| Formula | Space group | Theory | Volume [Å³ per atom] | experimental value |
|---|---|---|---|---|
| H2CdO2 | Cm | r2SCAN+D3(BJ)-ATM | 10 | volume 9.85 Å³/atom (diffraction) |